Computed values

Calculations on CaMn2Zn3 (#191) with PBE yield a magnetic moment of 0.00 μ_B/atom. With PBEsol, we obtain for TiNbCu3 (#107) (+1.5% (001) biaxial strain) a magnetic moment of 0.04 μ_B/atom. Calculations on CsMnI3 (P63/mmc) with PBE yield a magnetic moment of 0.00 μ_B/atom. With LDA, we obtain for CsCl-type CoSi (Pm-3m) (+1.2% biaxial strain in the (111) plane) a magnetic moment of 0.24 μ_B/atom. With PBEsol, we obtain for VTaO4 (#36) (at 10 GPa) a magnetic moment of 0.33 μ_B/atom. Calculations on Mn2PtNi5 (#123) with r2SCAN yield a magnetic moment of 1.35 μ_B/atom. With PBE, we obtain for FeGa2Te4 (P-42m) a magnetic moment of 0.00 μ_B/atom. With LDA, we obtain for FeCoB2 (#11) a magnetic moment of 0.24 μ_B/atom. With PBEsol, we obtain for vanadium monotelluride (VTe) (#63) (fixed VSe cell) a magnetic moment of 0.00 μ_B/atom. Experiment gives unstrained Fe (Im-3m) a saturation moment per atom of 2.22 μB (magnetization). Calculations on iron (Fe) (#229) (+0.8% (001) biaxial strain) with PBEsol yield a magnetic moment of 2.05 μ_B/atom. In the lab, Fe0.5Cu0.5Cr2S4 (alloy, F-43m) shows a saturation moment per atom of 0.4571 μB (4 K, SQUID magnetometry). With revPBE, we obtain for thiospinel CuCr4FeS8 a magnetic moment of 0.51 μ_B/atom. With PBE, we obtain for TiTaRuCo (#99) a magnetic moment of 0.39 μ_B/atom. With vdW-DF-C09, we obtain for FeAu2Ni (#123) (remark: not the ground state) a magnetic moment of 0.93 μ_B/atom. With PBE, we obtain for Co2Cu (#139) a magnetic moment of 1.05 μ_B/atom. Calculations on H2NiO2 (#164) (C2/m symmetry prior to optimization) with rev-vdW-DF2 yield a magnetic moment of 0.40 μ_B/atom. Calculations on Cr3MnSe4 (#10) with PBE yield a magnetic moment of 0.09 μ_B/atom. With PBEsol, we obtain for MnFePt6 (#123) a magnetic moment of 1.07 μ_B/atom. Calculations on Ti2CoCu (#123) with WC yield a magnetic moment of 0.11 μ_B/atom. With rev-vdW-DF2, we obtain for MoVSe4 (P-6m2) (-1.5% biaxial strain in the (0001) plane) a magnetic moment of 0.13 μ_B/atom. With PBEsol, we obtain for NiAg (#65) a magnetic moment of 0.11 μ_B/atom. Calculations on CoZn5O6 (P3m1) with LDA yield a magnetic moment of 0.25 μ_B/atom. Calculations on Fe2InSb (P-6m2) with PBEsol yield a magnetic moment of 1.01 μ_B/atom. As measured, unstrained MnFe2Si (L2_1, Fm-3m) has a saturation moment per atom of 0.583 μB. With PBE, we obtain for MnFe2Si (Fm-3m) (+2.4% uniaxial strain along [111]) a magnetic moment of 0.75 μ_B/atom. With r2SCAN, we obtain for MnFe2Ni9 (#164) a magnetic moment of 1.34 μ_B/atom. With PBEsol, we obtain for LiMnAs (#129) (+1% (001) biaxial strain) a magnetic moment of 0.00 μ_B/atom. With PBE, we obtain for NbCrN2 (#156) a magnetic moment of 0.35 μ_B/atom. When unstrained FeCoMnNi (fcc, Fm-3m) is measured, the saturation moment per atom is 0.19 μB (as-cast, not at 0 K). With PW91, we obtain for FeCoMnNi (#47) (fixed FeCoPtNi cell) a magnetic moment of 2.04 μ_B/atom. With vdW-DF-cx, we obtain for vanadium dioxide(B) (#12) (under uniaxial strain of -3% in the [100] direction, other dimensions fixed) a magnetic moment of 0.33 μ_B/atom. Calculations on MoV3Se8 (C2/m) with rev-vdW-DF2 yield a magnetic moment of 0.37 μ_B/atom. With LDA, we obtain for MnNi (Amm2) (+1% uniaxial strain along [010]) a magnetic moment of 0.00 μ_B/atom. With PBE, we obtain for vanadium(III) oxide (V2O3) (#62) (fixed Ti2O3 cell) a magnetic moment of 0.69 μ_B/atom. Calculations on NiAs-type manganese selenide ((0001) biaxial strain, ε∥ = +2%, ε⊥ = 0) with PBEsol yield a magnetic moment of 0.00 μ_B/atom.